Computed values

Cu$_{3}$Nb$_{2}$O$_{8}$ (space group P$\bar{1}$, no. 2) / DFT-r2SCAN / max. atomic moment 0.66 Bohr magnetons / spontaneous magnetization 0.00 T / energy of the lowest non-ferromagnetic order relative to the ferromagnetic state -11 meV per magnetic atom; vs lab value: ordered moment = 0.89 μB (triclinic, polar helicoidal magnetic phase, powder, for Cu, 1.6 K)
CmBN$_{2}$ (space group R$\bar{3}$c, no. 167) / DFT-r2SCAN / max. atomic moment 6.47 Bohr magnetons / spontaneous magnetization 0.00 T / energy of the lowest non-ferromagnetic order relative to the ferromagnetic state -30 meV per magnetic atom
KMnS2 (space group P-1) / r2SCANh / max. atomic moment 3.68 Bohr magnetons / spontaneous magnetization 0.00 T / energy of the lowest non-ferromagnetic order relative to the ferromagnetic state -67 meV per magnetic atom
La$_{3}$Ni$_{4}$Br (space group R$\bar{3}$m, no. 166) / DFT-r2SCAN (remark: the magnetic order is undecided) / max. atomic moment 0.35 Bohr magnetons / spontaneous magnetization 0.00 T / absolute value of the spin polarization at E$_{F}$ 0.00 % / energy of the lowest non-ferromagnetic order relative to the ferromagnetic state -2 meV per magnetic atom